{"compound": "AgF", "space_group": "I4/mmm, no. 139", "observed": "AgF (Fm-3m): volume = 14.89 Å³/atom (diffraction)", "method": "r²SCAN", "volume [Å³/atom]": 15.4}
{"compound": "ZnGa₃Sn", "space_group": "P2₁/m, no. 11", "method": "r²SCAN", "volume [Å³/atom]": 19.9}
{"compound": "SrSnF4", "space_group": "P4/mmm", "method": "r²SCAN", "volume [Å³/atom]": 16.3}
{"compound": "K₂Cu₃Zn(PO₄)₃F", "space_group": "P2₁/m, no. 11", "observed": "volume = 12.63 Å³/atom (293 K, diffraction)", "method": "r²SCAN+U", "volume [Å³/atom]": 12.6}
{"compound": "Cs2CuCl2F4", "space_group": "I4/mmm", "method": "r²SCAN", "volume [Å³/atom]": 20.8}
{"compound": "Na₃Sr₂EuBiAs₂", "space_group": "Amm2, no. 38", "method": "r²SCAN+rVV10", "volume [Å³/atom]": 28.1}
{"compound": "Tl2InAlSe4", "space_group": "C2", "method": "r²SCAN+rVV10", "volume [Å³/atom]": 29.3}
{"compound": "SnTe₃", "space_group": "P4/mmm, no. 123", "method": "r²SCAN+rVV10", "volume [Å³/atom]": 31.8}
{"compound": "Ca₄Zn₃Ga₅", "space_group": "Pm, no. 6", "method": "r²SCAN", "volume [Å³/atom]": 20.7}
{"compound": "CsRb₂SrCl₅", "space_group": "Immm, no. 71", "method": "r²SCAN+rVV10", "volume [Å³/atom]": 36.9}
{"compound": "KO₃", "space_group": "I4/mcm, no. 140", "observed": "volume = 16.64 Å³/atom (253 K, diffraction)", "method": "r²SCAN", "volume [Å³/atom]": 16.4}
{"compound": "Ag₆Se₂F", "space_group": "C2/m, no. 12", "method": "r²SCAN", "volume [Å³/atom]": 17.9}
{"compound": "LiAgNpCl₆", "space_group": "P3̄1c, no. 163", "method": "r²SCAN+U", "volume [Å³/atom]": 25.2}
{"compound": "NiFeTa₄O₁₂", "space_group": "Cmmm, no. 65", "method": "r²SCAN+U", "volume [Å³/atom]": 11.5}
{"compound": "Sr3PdIn3", "space_group": "C2/m", "method": "r²SCAN", "volume [Å³/atom]": 31.3}
{"compound": "SrNi2AsP", "space_group": "I4mm", "method": "r²SCAN", "volume [Å³/atom]": 17.5}
{"compound": "MgMn₆Nb₄O₁₈", "space_group": "P3, no. 143", "method": "r²SCAN+U", "volume [Å³/atom]": 11.8}
{"compound": "Y₆Zn₅Ge", "space_group": "Cmmm, no. 65", "method": "r²SCAN", "volume [Å³/atom]": 22.5}
{"compound": "Fr₃H₂F", "space_group": "Immm, no. 71", "method": "r²SCAN+rVV10", "volume [Å³/atom]": 30.9}
{"compound": "Mn5Si4O14", "space_group": "P-1", "method": "r²SCAN+U", "volume [Å³/atom]": 12.7}
{"compound": "Na₃MnSb₂Se₆", "space_group": "C2/m, no. 12", "method": "r²SCAN", "volume [Å³/atom]": 24.4}
{"compound": "CsBBr₄", "space_group": "Cmcm, no. 63", "method": "r²SCAN+rVV10", "volume [Å³/atom]": 39.2}
{"compound": "CaCuAuSi₂", "space_group": "I4̄m2, no. 119", "method": "r²SCAN", "volume [Å³/atom]": 17.4}
{"compound": "VRhGe", "space_group": "Pnma, no. 62", "method": "r²SCAN", "volume [Å³/atom]": 14.6}
{"compound": "UVB₄", "space_group": "Pbam, no. 55", "method": "r²SCAN", "volume [Å³/atom]": 10.1}
{"compound": "Y₄AgSe₂S", "space_group": "P2/m, no. 10", "method": "r²SCAN", "volume [Å³/atom]": 23.9}
{"compound": "Rb₂CrNp₂S₆", "space_group": "C2/m, no. 12", "method": "r²SCAN+rVV10", "volume [Å³/atom]": 27.6}
{"compound": "LiMnInCl₆", "space_group": "P4₂nm, no. 102", "method": "r²SCAN+U", "volume [Å³/atom]": 23.0}
{"compound": "KAgBeCl₄", "space_group": "P2₁/m, no. 11", "method": "r²SCAN+rVV10", "volume [Å³/atom]": 22.9}
{"compound": "Pa2PuO7", "space_group": "R-3m", "method": "r²SCAN", "volume [Å³/atom]": 13.5}
{"compound": "Na₂Ti₃Cl₈", "space_group": "C2/m, no. 12", "observed": "Na2Ti3Cl8 (R-3m): volume = 24.20 Å³/atom (diffraction)", "method": "r²SCAN+U", "volume [Å³/atom]": 24.5}
{"compound": "BaRh₂SnP", "space_group": "I4mm, no. 107", "method": "r²SCAN", "volume [Å³/atom]": 22.7}